Calculated properties

Q: What does DFT-HSE06 give for orthorhombic ZnSiN2 (Pna21)?
A: The calculated VBM–CBM gap is 4.8 eV.

Q: What does MEAM (force field) give for Cu3Au-type VPt3 (at p = 3 GPa)?
A: The average volume per atom is 14 Å³ per atom.
Experiment gives VPt3 (Pm-3m) at ambient pressure a volume of 14.49 Å³/atom (diffraction).

Task: estimate the DFT-PBEsol result for NpP2 (P4/nmm, tetragonal).
Answer: total magnetic moment per atom 0.9 μB/atom

Task: estimate the DFT-PBEsol result for PuCoC2 (Amm2, orthorhombic) (+0.75% isotropic strain within the (001) plane).
Answer: calculated VBM–CBM gap 0.0 eV

Q: What does DFT-HSE06 give for CrB-type LaGa (Cmcm)?
A: The DOS near E_F (about ±0.2 eV) is 0.579 states/eV per atom and the mean Fermi speed is 2.617 10⁵ m/s.

Q: What does r2SCAN+D4 give for C18H10Se2 (P21/c)?
A: The average volume per atom is 11 Å³ per atom.

Q: What does DFT-PBEsol give for Sc2ZnSb4 (P-4m2)?
A: The average volume per atom is 23 Å³ per atom.

Q: What does rVV10 give for C14H8N2Se3 (Pca21) (at 2 GPa)?
A: The average volume per atom is 11 Å³ per atom.
Experiment gives C14H8N2Se3 (Pca21) at ambient pressure a volume of 12.67 Å³/atom (296 K, diffraction).

Q: What does DFT-r2SCAN give for dialuminium titanium pentaoxide (Pnnm, orthorhombic)?
A: The average volume per atom is 12 Å³ per atom.

Task: estimate the B3PW91 result for HfZrN2O (I4mm, tetragonal) (in the unit cell of HfTiN2O).
Answer: calculated E_g^dir 3.471 eV

Q: What does DFT-r2SCAN give for CdMg2S2Se (R3m, rhombohedral)?
A: The average volume per atom is 25 Å³ per atom.

Q: What does DFT-PBEsol give for MnZn2 (P4/mmm) (remark: not the ground state)?
A: The average volume per atom is 16 Å³ per atom.

Task: estimate the r2SCAN+D3(BJ)-ATM result for C6H6IP (P2_1/m, monoclinic) (at p = 2 GPa).
Answer: harmonic average of the effective mass of holes over crystal directions 1.670 m_e

Task: estimate the rigid-ion Morse (force field) result for SrFe2O4 (Imma, orthorhombic) (remark: doubtful: it relaxed to a cell whose proportions differ from the given one's by over 8%).
Answer: lowest zone-center optical phonon frequency (negative if imaginary) 100.5 1/cm

Q: What does optPBE-vdW give for Ru2Co4Ni (R3m, rhombohedral)?
A: The DOS near E_F (about ±0.2 eV) is 1.415 states/eV per atom, the spin polarization ratio near the Fermi energy is -25.23 % and the largest single-site spin moment (m_max) is 1.625 μB.

Task: estimate the r2SCAN+rVV10 result for Li3BiO4 (I-43m, cubic) (remark: doubtful: the cell isn't fully relaxed).
Answer: average volume per atom 10 Å³ per atom

Q: What does DFT-HSE06 give for ε-tungsten hemicarbide (+1.6% uniaxial strain parallel to [0001])?
A: The DOS near E_F (about ±0.2 eV) is 0.440 states/eV per atom.

Q: What does DFT-PBEsol give for ZnMg5Se4Te2 (P3m1, trigonal)?
A: The harmonic average of the effective mass of holes over crystal directions is 0.487 m_e.

Task: estimate the DFT (LDA) result for tantalum(IV) telluride (R3m, rhombohedral) (at p = 6 GPa).
Answer: DOS near E_F (about ±0.2 eV) 0.855 states/eV per atom and mean Fermi speed 2.697 10⁵ m/s

Q: What does PET-OMat-S (machine-learned potential) give for Au8Ag (I4/mmm, tetragonal) (+1% strain along the [110] axis, no transverse cell relaxation)?
A: The strain energy is 0.939 meV per atom and the uniaxial stress (tension positive) is 1.666 GPa.

Task: estimate the DFT-r2SCAN result for Zr2Pd2InBi (I-42d, tetragonal).
Answer: Debye temperature Θ_D from the average sound velocity 286.9 K

Task: estimate the HSE06+D3 result for germanium disulphide (P4_2/nmc, tetragonal) (+3% uniaxial strain parallel to [001]).
Answer: average volume per atom 24 Å³ per atom
As measured, unstrained GeS2 (I-42d) has a volume of 22.88 Å³/atom (diffraction).

Q: What does MACE-MPA-0 (machine-learned potential) give for Ba2Al2P2O (I4/mmm, tetragonal)?
A: The lowest zone-center optical phonon frequency (negative if imaginary) is -69.13 1/cm.

Task: estimate the SevenNet-l3i5 (machine-learned potential) result for praseodymium oxysulphide (P-3m1, trigonal) (+0.5% isotropic strain within the (11-20) plane).
Answer: strain energy 0.503 meV per atom and mean in-plane stress σ_∥ (positive = tensile) 0.829 GPa